Computed values

PBEsol run on CoNiIn2 (P3m1), at the lattice parameters of AgNiIn2 finished: total magnetic moment per atom = 0.50 μB per atom
r²SCAN run on Sn2Sb2Te3S2 (Cm), -4.5% (100) biaxial strain finished: mean atomic volume = 29.4 Å^3/atom
rSCAN run on NbAu2 (P6/mmm) finished: theoretical energy band gap = 0.00 eV
vdW-DF2 run on δ′-NbN (P63/mmc), at 1.5 GPa, started as NiAs type finished: average DOS within approximately ±0.2 eV of the Fermi level = 0.335 states/eV per atom, average Fermi velocity = 4.139 10⁵ m/s, enthalpy difference with respect to the P63/mmc structure = -38.77 meV/atom
vdW-DF2 run on CaRuO4 (I41/amd), -3% (001) biaxial strain finished: theoretical smallest direct gap = 0.572 eV
PET-OMat-S (machine-learned potential) run on Rb2LaBiSe4 (P2/m), pressurized to 1 GPa finished: G_Hill = 19.08 GPa, E_VRH = 48.54 GPa, ν (Hill average) = 0.272, polycrystalline P-wave velocity = 3.400 km s⁻¹, polycrystalline shear wave velocity = 1.904 km s⁻¹, Debye temperature (elastic) = 196.9 K
HSE06 run on Mn2Fe3Al4 (P-3m1), pressurized to 8 GPa (remark: doubtful) finished: theoretical energy band gap = 0.00 eV
r²SCAN run on TaGe2 (P6222) finished: mean atomic volume = 16.0 Å^3/atom; vs experiment: volume = 15.79 Å³/atom (diffraction)
MS-PBEl run on Y3ScGeBiTe2 (Pm) (remark: doubtful: it includes the strain energy of another functional's geometry) finished: formation energy = -1.18 eV atom⁻¹
r²SCAN run on BiGaCl6 (R-3), on the lattice of BiAlCl6 finished: bulk modulus = 34 GPa
PBEsol run on ordered Hf0.5Ti1.5SiC3 (P3m1), +2.4% uniaxial deformation along [11-20] finished: mean atomic volume = 12.6 Å^3/atom
PBEsol run on Na2ZnSiTe4 (I-4) (remark: doubtful: it relaxed to a cell whose proportions differ from the given one's by over 8%) finished: mean atomic volume = 31.7 Å^3/atom
PET-OMAD-S (machine-learned potential) run on In4AlN3As2 (Cm) finished: formation energy = -0.14 eV atom⁻¹
rev-vdW-DF2 run on Sn2PtS3Se3 (P3m1), +0.5% uniaxial deformation along [1-100] finished: strain energy per atom = 0.192 meV/atom, longitudinal stress in uniaxial tension (+) or compression (−) = 0.517 GPa
PBEsol run on BaHSeBr (P63mc) finished: second-order elastic constant C44 = 10.43 GPa
vdW-DF3-opt2 run on TiPt2S2Se4 (P-3m1) finished: average DOS within approximately ±0.2 eV of the Fermi level = 0.308 states/eV per atom